When Sr2OsO6 (No. 147) is calculated with r2SCAN+D3(BJ) (remark: doubtful), the electron effective mass m* is 1.02 m₀.
When FePb2 (No. 136) is calculated with AM05+SOC (remark: not the ground state), the electronic density of states near the Fermi level (within about 0.2 eV) is 1.248 states/eV per atom, the max. atomic spin moment m_s is 1.919 μ_B and the maximum magnitude of the site-projected orbital moment is 0.200 μ_B.
We ran hybrid DFT (HSE06) on SrGa2Se2Te2 (No. 66) and found that its V/N is 30.7 Å^3/atom.
When AgZr3 (P-6m2) is calculated with WC, the V/N is 21.1 Å^3/atom. Experimentally, AgZr3 (P4/mmm) has a volume of 20.78 Å³/atom (diffraction).